wurtzite cadmium telluride by DFT-PBEsol (remark: doubtful) => average ε∞ 8.665, directionally averaged long-wavelength refractive index 2.944 [experiment: CdTe (F-43m): refractive index 2.67 (at 2000 nm); CdTe (zincblende, F-43m): electronic permittivity 7.1 (300 K)]
tetragonal carbon dioxide (CO2) (P42/mnm) by DFT (LDA) (remark: doubtful) => average ε∞ 8.433, directionally averaged long-wavelength refractive index 2.904 [experiment: CO2 (cubic): refractive index 1.4 (at 589 nm, solid CO2)]
BN (F-43m) by DFT (LDA) => average ε∞ 4.581 [experiment: electronic permittivity 4.5 (cubic, 300 K)]
rhombohedral Cu3AgO2 (R-3m), under 16 GPa pressure by DFT-PBEsol (remark: doubtful) => average ε∞ 11.11, directionally averaged long-wavelength refractive index 3.333
Ca2BiCl (P3m1), on the lattice of Ca2SbCl by DFT-PBEsol (remark: doubtful) => average ε∞ 6.444, directionally averaged long-wavelength refractive index 2.538
monoclinic Hg2CdTe3 (C2), +3% strain along the [100] axis, no transverse cell relaxation by DFT-PBE (remark: doubtful) => average ε∞ 11.28, directionally averaged long-wavelength refractive index 3.359
InCu2GaO4 (P-3m1) by DFT-PBEsol (remark: doubtful) => average ε∞ 5.724, directionally averaged long-wavelength refractive index 2.393
tetragonal STO by DFT-PBEsol => average ε∞ 6.369, directionally averaged long-wavelength refractive index 2.524 [experiment: SrTiO3 (cubic perovskite, Pm-3m): refractive index 2.38 (single crystal, n0); SrTiO3 (perovskite, Pm-3m): electronic permittivity 5.2]
omeiite (OsAs2) (Pnnm) by DFT-PBE (remark: doubtful) => average ε∞ 20.87
cubic Na3PSe4 (I-43m) by DFT-PBE (remark: doubtful) => average ε∞ 5.164, directionally averaged long-wavelength refractive index 2.272
cubic lead metasilicate (PbSiO3) (Pm-3m), biaxially strained by -0.8% in the (111) plane by PBE+D3(BJ) => average ε∞ 5.846, directionally averaged long-wavelength refractive index 2.418, signed birefringence (nε − nω) -0.001 [experiment: unstrained PbSiO3 (alamosite, P2/c): size of the birefringence 0.021 (single crystal, at 589 nm); unstrained PbSiO3 (monoclinic): refractive index 1.961 (at 589 nm, single value)]
perovskite barium zirconium sulfide (Pnma) by DFT-PBEsol (remark: doubtful) => average ε∞ 8.173, directionally averaged long-wavelength refractive index 2.859
rock salt magnesium selenide (Fm-3m) by DFT-r2SCAN => average ε∞ 5.757, directionally averaged long-wavelength refractive index 2.399, signed birefringence (nε − nω) 0.000 [experiment: electronic permittivity 5.95 (rock-salt), refractive index 2.44 (rock salt, at 589 nm)]
wurtzite cadmium sulphide (P63mc) by DFT-PBEsol (remark: doubtful) => average ε∞ 6.522, directionally averaged long-wavelength refractive index 2.554 [experiment: electronic permittivity 5.24, refractive index 2.5 (average index)]
cubic aluminum antimonide (AlSb) (F-43m) by PBE+D3 => average ε∞ 11.85, directionally averaged long-wavelength refractive index 3.442, signed birefringence (nε − nω) 0.000 [experiment: electronic permittivity 10.24, refractive index 3.4 (approximate)]
rhombohedral Sn3Ga3CaSr2H3 (R3) by DFT-PBEsol (remark: doubtful) => average ε∞ 17.64, directionally averaged long-wavelength refractive index 4.200